Ga2 Se1 Te2 (R-3m) by HISS+SOC => theoretical VBM–CBM gap 0.0 eV; vs expt.: Ga2 Se1 Te2 (defect zincblende with ordered vacancy planes, F-43m): band gap = 1.22 eV (optical transmission and reflectance)